Simulation summary

When unstrained MnGa2S4 (I-4) is measured, the band gap is 3.47 eV (single crystal, in the basal plane, spectroscopic ellipsometry). At the PBEsol+DMFT level, MnGa2S4 (space group I-4, No. 82) ((001) biaxial strain, ε = +1.5%) shows a computed band gap of 2.7 eV.

According to hybrid DFT (HSE06), CrNiO3 (space group R-3, No. 148) (remark: doubtful) has a computed band gap of 1.9 eV.

According to hybrid DFT (HSE06), InAl3P2Sb2 (space group C2, No. 5) (in the unit cell of InGa3P2Sb2) has a computed band gap of 1.8 eV.

According to DFT-PBEsol, LaRu2Ga2 (space group I4/mmm, No. 139) has a computed band gap of 0.0 eV.

According to DFT (LDA), TiZrC (space group P3m1, No. 156) has a computed band gap of 0.0 eV.

Experiment gives unstrained Ni2B (I4/mcm) a band gap of 0 eV (metallic, no gap). At the v2-sregTM level, Ni2B (space group I4/mcm, No. 140) ((001) biaxial strain, ε = +1%) shows a computed band gap of 0.0 eV.

At the HSE12s level, PdCu2 (space group Fd-3m, No. 227) shows a computed band gap of 0.0 eV.

According to HISS, BaSiF6 (space group Fm-3m, No. 225) ((001) biaxial strain, ε = +4.5%) has a computed band gap of 9.7 eV.

According to HSE12, Ta3NbCo4Ge4 (space group P-43m, No. 215) (uniaxially strained by -0.5% along [110]) has a computed band gap of 1.9 eV.

At the r²SCANh+SOC level, LaTaO4 (space group I41/a) shows a computed band gap of 6.1 eV.

At the hybrid DFT (HSE06) level, Sc2BiTe (space group C2/m) shows a computed band gap of 0.0 eV.

At the r²SCAN+rVV10 level, TiSn3S5Se3 (space group P3m1, No. 156) shows a computed band gap of 0.5 eV.

At the hybrid DFT (HSE06) level, ZnHg3SSe2Te (space group Pmm2, No. 25) shows a computed band gap of 0.2 eV.

Experimentally, CuGaSe2 (I-42d) has a band gap of 1.68 eV (chalcopyrite). At the hybrid DFT (HSE06) level, chalcopyrite CuGaSe2 shows a computed band gap of 1.4 eV.

According to DFT (r2SCAN), Sr2PtO4 (space group Cmmm, No. 65) (in the unit cell of Ca2PtO4) has a computed band gap of 1.1 eV.

At the vdW-DF-cx level, KTlPdCl3Br (space group Pm, No. 6) shows a computed band gap of 1.1 eV.

According to HISS, K2S2O5 (space group P2_1/m, No. 11) has a computed band gap of 5.3 eV.

According to DD-RSH-CAM, Bi2O2Se (space group I4/mmm, No. 139) (uniaxially strained by +0.5% along [001]) has a computed band gap of 1.1 eV.

At the DFT (r2SCAN) level, ordered Ga0.5Al0.5Sb (space group I-42d, No. 122) shows a computed band gap of 1.1 eV.

According to hybrid DFT (HSE06), HfAuAl (space group F-43m, No. 216) has a computed band gap of 1.0 eV.

At the SCAN level, Mn2CoIn (space group P4mm) shows a computed band gap of 0.0 eV.

According to DD-r²SCANH, InGa2Al3As6 (space group P3m1) (+3% biaxial strain in the (0001) plane) has a computed band gap of 1.1 eV.

At the hybrid DFT (HSE06) level, NbSi (space group Pm-3m, No. 221) shows a computed band gap of 0.0 eV.

According to DD-PBE0, AuAlS2 (space group R-3m, No. 166) has a computed band gap of 2.3 eV.